First-principles data

MgSnO2 (No. 11); PBEsol; E_f -1.89 eV/atom
Cd2ZnSeTe2 (Imm2), (010) surface, 6.6 Å film; LDA; ionization potential 5.38 eV
K2As2SnS6 (P-3); rSCAN; calculated maximum gap around the Fermi energy 1.360 eV; calculated energy gap between occupied and unoccupied states 1.360 eV; vs observed: optical gap 1.89 eV (at an unstated temperature, by diffuse reflectance, on a powder)
cubic SrTiO3 (Pm-3m), Ba substituting for Sr, 1 in 8; vdW-DF-cx (remark: doubtful: it includes the strain energy of another functional's geometry); energy of substitution 0.22 eV
TaMo4 (No. 87), (110) surface plane, 14.9 Å thick film; LDA; E_surf 3.55 J m⁻²
Th2SbN2 (I4/mmm), under -2% of biaxial strain in the (001) plane; PBEsol; lattice parameter a 3.930 Å; c 13.88 Å; vs observed: unstrained Th2SbN2 ((Na,Bi)2O2Cl type, I4/mmm): a = 4.049, c = 13.57 Å
hexagonal perovskite rubidium nickel chloride; LDA; maximum local spin moment 1.379 Bohr magnetons; vs observed: ordered moment 1.5 μB (hexagonal, for Ni, 4.2 K)
Cs2Pb2Br3Cl3 (No. 69); PET-OMAD-S+D3(BJ) (machine-learned potential); compression modulus 24 GPa
body-centered cubic molybdenum; PBE; Poisson's ratio νH in the Hill approximation 0.303; longitudinal wave velocity of the polycrystalline aggregate 6.431 km/s; transverse acoustic velocity vT in polycrystalline form 3.420 km/s; elastic-constant Debye temperature TD 453.4 K; vs observed: Poisson's ratio 0.31 (polycrystal, 295 K), longitudinal speed of sound 6370 m/s (bcc, 298 K), transverse speed of sound 3350 m/s (298 K), Debye temperature 375 K (calorimetric, heat capacity fit)
AuIn4 (No. 68), (001) surface plane, 6.4 Å thick film; PBEsol; E_surf 0.69 J m⁻²
hafnium diselenide, Sb_Se defect in a sheet, biaxial ε∥ = -0.8%, doping level 1 in 24; LDA (remark: doubtful: it includes the strain energy of another functional's geometry); energy of substitution 2.59 eV
Ba4Hf2Zr2S11O (I4/mmm); PBE; cell volume per atom 24.7 Å³ per atom